Simulation summary

Sm3TaO7 (Ama2) | PBEsol | heat of formation -3.4 eV atom⁻¹
Zr₃AlC (Cmcm) | r2SCAN | magnetic moment 0.0 μB per atom
NaSrSbF₆ (P3) | G0W0 from r²SCAN (with r²SCAN's spin-orbit coupling added) | calculated direct QP gap (G₀W₀+SOC) 8.10 eV | calculated minimum direct gap minus fundamental gap from G0W0 with spin-orbit coupling 0.41 eV
Rb₃TbF₆ (I4/m) | r2SCAN | density 4.19 g/cm3 | E_hull (compound itself excluded from the hull) 34 meV per atom
Li₂AcSbS₄ (C2) | HSE06 | volume 24 Å³/atom
CaH₂ (Fm-3m) | r2SCAN | modulus of rigidity (G) 34 GPa | modulus of elasticity 82 GPa
K₂SrZrF₈ (I4/mmm) | DD-r²SCANH with spin-orbit coupling | bandgap difference (lowest direct − fundamental, DD-r2SCANH) 0.00 eV
LiBH4 (Pnma), gap: G0W0 | the Bethe-Salpeter equation (on r²SCAN's bands) | BSE-calculated electron–hole binding energy of the lowest-lying spin-singlet exciton 1.812 eV | splitting between the lowest singlet and the lowest bright exciton 60 meV | energy difference ΔE between the first non-dark singlet state and the lowest singlet state 60 meV | first bright exciton's total oscillator strength 6.85 per nm³ | oscillator strength f of the lowest-energy bright exciton, maximized over light polarization 20.6 per nm³ | ΔEST 471.5 meV
NaCa₃Ag₂P₃ (Amm2) | r2SCAN | density 4.04 g/cm3 | E_hull (compound itself excluded from the hull) 3 meV per atom | E_coh per atom 3.49 eV atom⁻¹
YRu₂Si₂ (I4/mmm) | PBEsol | volume 16 Å³/atom
KZn₂Bi₂ (I4/mmm) | r²SCAN+rVV10 | density 6.83 g/cm3 | E_hull (compound itself excluded from the hull) 9 meV per atom | E_coh per atom 2.09 eV atom⁻¹ | DOS(EF) 0.20 per eV per atom
CaB2S4 (I422), temperature: 300 | Boltzmann equation in PET-MAD, on a structure that the potential relaxed and DFT didn't | wave-like tunneling fraction of κL at 300 K from the Boltzmann transport equation with a machine learning potential 3 % | relative weight of the four-phonon channel in the scattering of phonons that carry heat, from MLIP-based Boltzmann transport at 300 K 7 % | Λ50 at 300 K (phonon BTE, MLIP) 14.3 nm
Na₂PdH₄ (I4/mmm) | isotropic Eliashberg theory in PBEsol | Tc (isotropic Migdal–Eliashberg) 0.1 K
Pr3Ga5O12 (Ia-3d) | r2SCAN | volume 12 Å³/atom
PbGa₂S₄ (Cccm) | r2SCAN | magnetic moment 0.0 μB per atom
Nb4Re3Sn (Im-3m) | r2SCAN | volume 17 Å³/atom
Ba2PoO4 (I4/mmm) | HSE06 | heat of formation -2.0 eV atom⁻¹
YAgS2 (R-3m) | r²SCAN+rVV10 | lowest optic-mode frequency ω_opt,min 48 cm^-1 | highest Γ-point phonon frequency including LO–TO splitting 310 cm^-1 | frequency ω for in-phase motion of silver and its periodic copies 49 cm^-1
LaIrGe (P-6m2) | PBE | calculated Eg 0.0 eV [lab value: LaIrGe (tI12 (LaPtSi), I41md): band gap 0 eV (a metal, no gap)]
Li₃NbO₄ (P2/c), treated as non-magnetic | r²SCAN+U | volume 9 Å³/atom [lab value: Li3NbO4 (C2/m): volume 9.39 Å³/atom (20 K, diffraction)]
ZnGaSbTe (R3m) | HSE06 | calculated minimum direct band gap 1.31 eV
LiCaCu₂P₂ (P-3m1) | r2SCAN | density 4.27 g/cm3 | E_coh per atom 3.78 eV atom⁻¹ | DOS(EF) 0.43 per eV per atom
ScPd (Pm-3m) | r2SCAN | density 7.03 g/cm3 | E_hull (compound itself excluded from the hull) -66 meV per atom | E_coh per atom 4.97 eV atom⁻¹ | DOS(EF) 0.60 per eV per atom
K₂Ti₂O₅ (C2/m) | an independent-particle absorption spectrum (r²SCAN, shifted to HSE06's gap) | birefringence at 589 nm 0.139 | refractive index at 589 nm 1.86 | calculated optical absorption edge minus bandgap 0.05 eV